DFT results

Compound & Symmetry & System & Functional & Result & measured \\
\hline
K2Al3 & I4/mmm, tetragonal & lattice fixed to that of K2In3 & r²SCAN & calculated Eg^dir 0.398 eV & - \\
In2S3 & P21/m, monoclinic & - & HSE & calculated Eg^dir 2.311 eV & In2S3 (β, I41/amd): smallest direct gap = 2.03 eV (300 K, optical) \\
C4H5BrN2O & P-1, triclinic & (001) in-plane biaxial strain of -1% & r2SCANh & calculated Eg^dir 5.010 eV & - \\
Al2SSeTe & Cm, monoclinic & lattice fixed to that of Ga2SSeTe & DD-RSH-CAM & calculated Eg^dir 2.510 eV & - \\
Ge2H8N2 & P21/c, monoclinic & P = 2 GPa & rVV10 & calculated Eg^dir 2.853 eV & - \\
Al2Hf2O7 & C2/m & - & evGW0@PBEsol & calculated Eg^dir 5.743 eV & - \\
MgCd2HgS4 & I-42m, tetragonal & - & LDA & calculated Eg^dir 1.099 eV & - \\
C8H8BrNO2 & P21, monoclinic & sheared by +6.75% between the [100] and [010] axes & GAM & calculated Eg^dir 2.555 eV & - \\
C3H6N10O3 & P1, triclinic & P = 2 GPa & PBEsol+D3(BJ) & calculated Eg^dir 1.475 eV & - \\
NaGaTe2 & P-4m2 & - & B1WC & calculated Eg^dir 1.268 eV; median optical transition energy 5.261 eV & - \\
β-BeO & - & (100) in-plane biaxial strain of +2% & SCAN & calculated Eg^dir 7.832 eV & unstrained BeO (wurtzite, P63mc): band gap = 10.6 eV \\
Ga2SSe2 & C2/m & - & GW (G₀W₀@r2SCAN) & calculated Eg^dir 1.438 eV & - \\